When CdAl4SbAs3Se (Pm) is calculated with PET-OMAD-S (machine-learned potential), the atomic volume is 25.0 Å³ per atom.
We ran r2SCAN+rVV10 on orthorhombic CrMnO2F2 (Cmmm) and found that its atomic volume is 10.5 Å³ per atom.
When orthorhombic Zn3HgS3Te (Amm2) is calculated with PET-OMAD-S (machine-learned potential), the atomic volume is 22.7 Å³ per atom.
When tetragonal zirconium tantalum niobium silicide Zr4TaNbSi4 (P4/m) is calculated with MS-B86bl, the atomic volume is 17.6 Å³ per atom.
When orthorhombic lanthanum gold zinc silicide LaAuZn2Si (Imm2) is calculated with PBEsol, the atomic volume is 18.8 Å³ per atom.
We ran r²SCAN on AgSnSiP3 (P1) and found that its atomic volume is 21.9 Å³ per atom.
When orthorhombic LaInOSe2 (Aem2) is calculated with PET-OMAD-S+D3(BJ) (machine-learned potential), the atomic volume is 21.7 Å³ per atom.
When rhombohedral BaSnF6 (barium hexafluorostannate) (R-3m) is calculated with PET-MAD-S 1.6 (machine-learned potential), the atomic volume is 15.1 Å³ per atom.
When W2S3Te (Cm) is calculated with r2SCAN+D3(BJ), the atomic volume is 20.0 Å³ per atom.
When triclinic Hf2FeCoNi5 intermetallic (P-1) is calculated with MACE-MPA-0 (machine-learned potential), the atomic volume is 13.0 Å³ per atom.
When C14 TiCr2 (P63/mmc) is calculated with r2SCAN+rVV10, the atomic volume is 13.2 Å³ per atom. Measurements on it find a volume of 14.05 Å³/atom (diffraction).
We ran r²SCAN on rock-salt NaCl (Fm-3m) and found that its atomic volume is 21.8 Å³ per atom. As measured, it has a volume of 21.99 Å³/atom (293 K, diffraction).